Formula	Space group	observed	Functional	Bulk modulus [GPa]
Lu5NiPb3	P63/mcm	-	r2SCAN	67
RbLiSe	P4/nmm	-	r2SCAN+rVV10	26
Co2Ga2Ge	P-3m1	-	r2SCAN	164
ZnSc3N2	P63/mmc, No. 194	-	r2SCAN	125
hexagonal cadmium hydroxide	-	bulk modulus 37.6 GPa (powder, 300 K, X-ray diffraction in a diamond anvil cell)	r2SCAN+D4	53
La2PbHO	I-4m2	-	r2SCAN+rVV10	70
BaMg3Zn2	P6/mmm	-	r2SCAN	35
SrC6	P63/mmc	-	r2SCAN	146
Cs2In2(Te4O10)(TeO3)2	P-1, No. 2	-	r2SCAN	33
Sr5Cr5O14	Cm	-	r2SCAN	123
Pb2OSe	P21/m, No. 11	-	r2SCAN	23
Mg2CdS3	Cmc21	-	r2SCAN	60
In3GaO6	Ia-3, No. 206	-	r2SCAN+rVV10	182
CuPt-ordered In2SbAs	-	-	r2SCAN	49
distrontium germanide	Fm-3m, No. 225	-	r2SCAN	30
BaSrO2	R-3m, No. 166	-	r2SCAN+rVV10	87
Ba7TiN6	Pbcn, No. 60	-	r2SCAN	55
RbHf2Se6	Immm, No. 71	-	r2SCAN+rVV10	52
NbMnCo4	F-43m, No. 216	-	r2SCAN	185
tetragonal magnesium cobalt hydride	-	-	r2SCAN	77
PbGeS2	Pmc21	-	r2SCAN+rVV10	42
Sr4MgIn3	R-3m, No. 166	-	r2SCAN	28
Ti3Ta	Imm2, No. 44	-	r2SCAN	127
FeSi2	Cmce	bulk modulus 243.5 GPa	r2SCAN	197